Benchmark for K2C2 (I41/acd)

### Volume
| source | value | notes |
|---|---|---|
| experiment | 26.00 Å³/atom | diffraction |
| r2SCAN | 26.29 Å³/atom | calculated |
| PBEsol+D3(BJ) | 24.16 Å³/atom | calculated |
| r²SCAN+rVV10 | 25.8 Å³/atom | calculated |
| PET-OMat-S (machine-learned potential) | 26.93 Å³/atom | calculated |
| PET-OMAD-S (machine-learned potential) | 25.52 Å³/atom | calculated |
| HSE06 | 26.42 Å³/atom | calculated |
| PBEsol | 25.66 Å³/atom | calculated |
| MACE-MPA-0 (machine-learned potential) | 26.2 Å³/atom | calculated |
| PBE+D3 | 26.1 Å³/atom | calculated |
| LDA | 24.13 Å³/atom | calculated |

### Density
| source | value | notes |
|---|---|---|
| experiment | 1.62 g/cm³ | X-ray |
| r2SCAN | 1.61 g/cm³ | calculated |
| PBEsol | 1.653 g/cm³ | calculated |
| r²SCAN+rVV10 | 1.64 g/cm³ | calculated |
| HSE06 | 1.61 g/cm³ | calculated |

### Lattice constant a
| source | value | notes |
|---|---|---|
| experiment | 7.569 Å | diffraction |
| experiment | 7.58 Å | - |
| experiment | 7.594 Å | 298 K, powder X-ray diffraction |
| HSE06 | 7.623 Å | calculated |
| PBEsol | 7.506 Å | calculated |

### Lattice constant c
| source | value | notes |
|---|---|---|
| experiment | 14.69 Å | - |
| experiment | 14.664 Å | 298 K, powder X-ray diffraction |
| PBEsol | 14.34 Å | calculated |
| HSE06 | 14.56 Å | calculated |